Calculated properties

## AuYb$_{2}$ (Pnma)
r²SCAN results
density: 11.34 g/cm³
energy above competing phases: -9 meV/atom
cohesive energy: 3.21 eV/atom
states at Fermi level: 0.99 per eV per atom

## CdPbTl$_{2}$Se$_{4}$ (C2), compare: mixture
DFT-LDA results
volume in LDA: 25.32 Å³ per atom
formation energy in LDA: -0.326 eV per atom

## PtY$_{6}$Sb$_{2}$ (P$\bar{6}$2m)
r²SCAN results
volume: 27.6 Å³/atom

## Al$_{5}$Rb$_{2}$Cs$_{2}$F$_{19}$ (P4/mmm), compare: mixture
PBE against the same mixture results
energy in PBE above the mixture of its competing phases: 41 meV per atom

## CrLi$_{2}$O$_{3}$ (P$\bar{1}$)
r2SCAN+U results
volume: 7.9 Å³/atom

## OsSi$_{2}$ (C2/m)
r²SCAN results
bulk modulus: 219 GPa

## VCr$_{3}$MgS$_{8}$ (R3m)
r²SCAN results
largest atomic moment: 2.68 μB
magnetisation: 0.43 T
lead of parallel spins over the best other order: 14 meV per magnetic atom

## Ru$_{2}$SrAs$_{2}$ (I4/mmm)
GGA-PBE results
density: 7.27 g/cm³
energy above competing phases: -109 meV/atom
cohesive energy: 4.87 eV/atom
states at Fermi level: 0.35 per eV per atom

## Na$_{2}$GeO$_{3}$ (Cmc2$_{1}$)
r²SCAN results
density: 3.35 g/cm³
energy above competing phases: -60 meV/atom
cohesive energy: 4.37 eV/atom
lab value: density 3.31 g/cm³ (295 K)

## SnNaN (P6$_{3}$mc)
r2SCAN+rVV10 results
volume: 17.4 Å³/atom
lab value: volume 17.44 Å³/atom (220 K, diffraction)

## MnRb$_{2}$ClF$_{4}$ (P4/mmm)
HSE results
formation energy: -2.57 eV/atom

## LiAsTe$_{2}$ (Cc)
r²SCAN results
volume: 27.9 Å³/atom

## TaC (P6$_{3}$/mmc)
r²SCAN results
bulk modulus: 333 GPa
lab value: TaC (Fm-3m): bulk modulus 330 GPa (298 K, isothermal)

## CrBe$_{2}$F$_{6}$ (P2$_{1}$/c)
r2SCAN+U+rVV10 results
density: 2.82 g/cm³
energy above competing phases: 33 meV/atom

## CuBa$_{2}$O$_{3}$Br (C2/m)
r2SCAN+rVV10 results
magnetic moment: 0.07 μB/atom

## Cr$_{2}$ScRb$_{4}$F$_{12}$ (Cm)
r2SCAN+U results
density: 4.04 g/cm³
energy above competing phases: 20 meV/atom

## CeSrCs$_{2}$I$_{6}$ (C2/m)
r2SCAN+U results
volume: 51.4 Å³/atom

## Cr2SnO6 (P42/mnm)
GGA-PBE results
volume: 10.6 Å³/atom

## CuMg(OH)4 (Pm)
r2SCAN+D3 results
calculated least direct gap: 1.54 eV

## Tc$_{2}$USi$_{2}$ (I4/mmm)
r²SCAN results
volume: 17.0 Å³/atom

## CrAsO3 (P-31c)
r2SCAN+U+rVV10 results
magnetic moment: 0.00 μB/atom

## Sr$_{2}$NF (R$\bar{3}$m), start: HSE06
GW (G0W0 from HSE06) results
calculated band gap: 3.36 eV

## LuBi(BO3)2 (P21)
r2SCAN with spin-orbit coupling results
spin splitting at the valence edge in r2SCAN: 20 meV
spin splitting at the conduction edge in r2SCAN: 348 meV
valley splitting of the valence edge in r2SCAN: 20 meV

## ZrFe6Ge6 (P6/mmm)
GGA-PBE results
volume: 13.8 Å³/atom
lab value: volume 13.59 Å³/atom (diffraction)